compound	space group	functional	remark	result	lab value
MgGa2TiO6	P2/c	r2SCAN+rVV10	-	theoretical band gap 3.60 eV	-
V3Zn	Pm-3n	DFT-r2SCAN	-	volume 13.8 Å³/atom	-
hexagonal Co13Th3B2	P6/mmm	DFT-r2SCAN	-	density 10.40 g/cm³; cohesive energy 5.24 eV/atom; states at Fermi level 1.091 per eV per atom	-
Sn2GeO6	P321	r2SCAN+rVV10	-	density 6.87 g/cm³; energy above competing phases 9 meV/atom; cohesive energy 5.05 eV/atom	-
monoclinic FeSi3	C2/c	DFT-r2SCAN	the magnetic order is undecided	magnetic moment 0.04 μB/atom	-
BaPbCr2O5	Pnma	r2SCAN+U	-	magnetic moment 0.00 μB/atom	-
Ba2AsI	R-3m	AFQMC on cohesion (with the RPA's size correction)	-	cohesive energy by AFQMC 3.75 eV per atom; share of the cohesive energy that comes from correlation 34 %	-
monoclinic BiB2Se6	P21/c	r2SCAN+rVV10	-	formation energy -0.22 eV/atom	-
triclinic NiZnCuO3	P-1	r2SCAN+U	-	formation energy -1.20 eV/atom	-
tetragonal Ge	I-42d	DFT-r2SCAN	-	volume 20.8 Å³/atom	Ge (Fd-3m): volume = 22.63 Å³/atom (298 K, diffraction)
orthorhombic Ni10MnV4	Immm	DFT-r2SCAN	-	density 8.41 g/cm³; energy above competing phases 37 meV/atom; cohesive energy 4.76 eV/atom; states at Fermi level 0.78 per eV per atom	-
HfWO4	Pmn21	DFT-r2SCAN	-	density 9.97 g/cm³; energy above competing phases 89 meV/atom; cohesive energy 7.14 eV/atom	-